First-principles data

1. PtCo5Al2 (space group R-3m, no. 166): PET-OMat-S (machine-learned potential) elastic stiffness constant C44 46.32 GPa, Poisson's ratio (Voigt–Reuss–Hill average) 0.400, speed of sound (longitudinal, polycrystalline) 5.071 km/s, transverse wave speed cT in a polycrystalline solid 2.070 km/s, Debye temperature (elastic) 303.8 K
2. AlB2-type yttrium diboride (space group P6/mmm, no. 191), (0001) biaxial strain, ε = +1%: DFT-PBE strain along the (0001) plane normal -0.426 %
3. manganese difluoride (MnF2), atomically thin sheet: DFT-PBE minimum optical phonon frequency ω_min at the Γ point (imaginary modes negative) 230.9 cm-1
4. NbMnB2 (space group Amm2, no. 38): PET-OMat-S (machine-learned potential) average volume per atom 10.1 Å³/atom
5. fcc lithium metal: DFT-PBE a-axis lattice constant 4.327 angstrom, crystallographic density Dx 0.569 g/cm³, nearest-neighbor distance averaged over all atoms 3.059 angstrom [lab value: a = 4.388 Å (γ, cF4, cold worked below 72 K), density = 0.5445 g/cm³ (ccp, 78 K)]
6. ZrHfN2 (space group P-6m2): PET-OMat-S (machine-learned potential) Voigt–Reuss–Hill shear modulus 140.5 GPa, VRH-averaged elastic modulus E 352.1 GPa, elastic stiffness constant C11 451.0 GPa, elastic stiffness constant C12 143.8 GPa, elastic stiffness constant C13 116.7 GPa, elastic stiffness constant C33 479.0 GPa
7. lithium-intercalated graphite (LiC6), (0001) biaxial strain, ε = -1.5%: GFN1-xTB (tight binding) theoretical band gap 0.00 eV [lab value: unstrained LiC6 (P6/mmm): band gap = 0 eV (a metal, no gap)]
8. LiPtIn2 (space group Fm-3m, no. 225): DFT-r2SCAN average volume per atom 17.5 Å³/atom
9. In2Ga2SSe3 (space group P3m1, no. 156): PBE+D3(BJ) elastic stiffness constant C13 12.55 GPa, elastic stiffness constant C33 36.59 GPa, elastic stiffness constant C44 9.53 GPa, Poisson's ratio (Voigt–Reuss–Hill average) 0.262
10. monoclinic rubidium molybdate, +0.75% axial strain in the [100] direction: DFT-PBEsol longest Rb–neighbour distance in the first coordination sphere 3.268 angstrom, avg. transverse strain εT -0.229 %
11. WMoO6 (space group P21/m), -1.5% uniaxial strain along [001]: DFT-PBE theoretical band gap 0.18 eV
12. PtCuAl4 (space group P4/mmm, no. 123), at a pressure of 2 GPa: DFT-PBE volume strain εV -1.839 %
13. rocksalt hafnium mononitride (space group Fm-3m, no. 225): DFT (LDA) average volume per atom 11.0 Å³/atom [lab value: volume = 11.53 Å³/atom (diffraction)]
14. Ba2RuTaO6 (space group P4/mmm, no. 123): DFT-PBEsol average volume per atom 13.2 Å³/atom
15. Ga2AlInO6 (space group R3, no. 146): HSE06@PBE theoretical Eg^dir 4.091 eV
16. LaLuO3 (space group P3m1), +2.4% biaxial strain in the (0001) plane: DFT-PBE average volume per atom 15.0 Å³/atom
17. CdZnS2 (space group P3m1, no. 156): PBE+D3(BJ) theoretical Eg^dir 1.304 eV
18. Hf2ZrS6 (space group R-3, no. 148): DFT-r2SCAN theoretical Eg^dir 1.782 eV
19. Mo3ReS4Se4 (space group P3m1, no. 156), (0001) biaxial strain, ε = -2.25%: PBE+D3(BJ) average volume per atom 17.8 Å³/atom
20. Y6InAlN8 (space group C2/m, no. 12), +1.5% axial strain in the [100] direction: DFT-r2SCAN average volume per atom 13.7 Å³/atom
21. rubidium hexafluorohafnate (Rb2HfF6) (space group P-3m1, no. 164): DFT-PBE average volume per atom 18.4 Å³/atom [lab value: volume = 17.43 Å³/atom (diffraction)]
22. HfTi3Si4 (space group Pm, no. 6), biaxially strained by +1.5% in the (001) plane, cell otherwise fixed: DFT-PBE nearest-neighbor distance averaged over all atoms 2.541 angstrom, shortest Ti nearest-neighbour distance 2.594 angstrom, longest Ti–neighbour distance in the first coordination sphere 2.857 angstrom
23. TiAlSb2 (space group P-4m2): BLYP density of electronic states g(E) within roughly 0.2 eV on either side of the Fermi level 0.973 states/eV per atom, ⟨vF⟩ 1.380 10⁵ m/s, spin polarisation near the Fermi level 95.13 %, highest spin magnetic moment among all atomic sites 0.943 Bohr magnetons
24. rock-salt TiN (space group Fm-3m), +1% uniaxial strain along [001]: DFT (LDA) density of electronic states g(E) within roughly 0.2 eV on either side of the Fermi level 0.400 states/eV per atom, ⟨vF⟩ 7.306 10⁵ m/s, energy relative to the unstrained structure 1.593 meV/atom, uniaxial normal stress (compression negative) 5.736 GPa